Computed values

1. AgCuIn2 [P3m1]: r²SCAN out-of-plane (c-axis) ρλ product 10.05 10⁻¹⁶ Ω m²
2. Nb3Ag intermetallic [Pm-3m]: WC E_f 0.24 eV atom⁻¹
3. wurtzite SiC, under biaxial strain of +3% in the (0001) plane, other dimensions fixed: PBEsol+D3(BJ) ΔE vs. the undeformed cell 33.90 meV/atom, direction-averaged in-plane stress σ_ip (positive for tension) 16.48 GPa
4. titanium tantalum germanide (TiTaGe2) [P4/mmm]: MACE-MPA-0 (machine-learned potential) arithmetic mean of the Voigt and Reuss shear moduli 63.45 GPa, Young's modulus E in the Hill approximation 167.1 GPa, elastic modulus C11 230.8 GPa, elastic modulus C12 170.5 GPa, elastic modulus C13 51.48 GPa, elastic modulus C33 361.4 GPa
5. graphite (C) [P63/mmc], (0001) in-plane biaxial strain of -1.2%: r2SCAN+rVV10 V/N 8.5 Å³/atom [expt.: unstrained C (P63/mmc): volume 8.82 Å³/atom (diffraction)]
6. rock-salt LiF: GGA-PBEsol V/N 8.0 Å³/atom [expt.: volume 8.17 Å³/atom (diffraction)]
7. cubic Li3Sb, -0.75% uniaxial strain parallel to [111]: r²SCAN calculated band gap E_g 1.13 eV [expt.: unstrained Li3Sb (β, Fm-3m): band gap 1.25 eV]
8. LiGaSe2 [I-42d]: LDA bulk modulus 43 GPa